Simulation summary

According to LDA, Mn3Fe4Co (No. 12) has a magnetization M of 1.63 μ_B/atom. At the vdW-DF-cx level, NaMnBi (No. 129) (+1.5% equibiaxial strain in (110)) shows a magnetization M of 0.00 μ_B/atom. Measurements on unstrained Fe0.5Co0.5 (Pm-3m) find a saturation moment per atom of 2.42 μB (magnetization). At the r2SCAN+rVV10 level, B2 CoFe (-1% equibiaxial strain in (001)) shows a magnetization M of 2.39 μ_B/atom. At the PBEsol level, BaNiF4 (Cmc21) shows a magnetization M of 0.33 μ_B/atom. According to PBE, a sheet of Sn2VSe6 has a magnetization M of 0.11 μ_B/atom. According to PBE, Mn2OSe (No. 166) (at a pressure of 5 GPa) has a magnetization M of 1.97 μ_B/atom. Measurements on unstrained Fe0.5Ni0.5 (alloy, Fm-3m) find a saturation moment per atom of 1.56 μB (single crystal, 300 K, disordered, volume magnetization). At the RPBE level, NiFe (No. 166) (+1.5% equibiaxial strain in (0001)) shows a magnetization M of 1.60 μ_B/atom. Experimentally, unstrained VFeCoGe (alloy, Im-3m) has a saturation moment per atom of 0.4481 μB (100 K, magnetization isotherm to 3 T). At the PBE level, VFeCoGe (No. 216) ([111] axis strained by -2.25%, remaining dimensions unchanged) shows a magnetization M of 0.49 μ_B/atom. At the r2SCAN+rVV10 level, Sn3CuO4 (No. 99) (-2.4% equibiaxial strain in (100)) shows a magnetization M of 0.12 μ_B/atom. At the PBE level, Pd3Co3Si2 (No. 47) shows a magnetization M of 0.40 μ_B/atom. According to LDA, Pb2FeCoO6 (No. 225) (remark: doubtful) has a magnetization M of 0.44 μ_B/atom. At the PBE level, A15 V3Al shows a magnetization M of 0.27 μ_B/atom.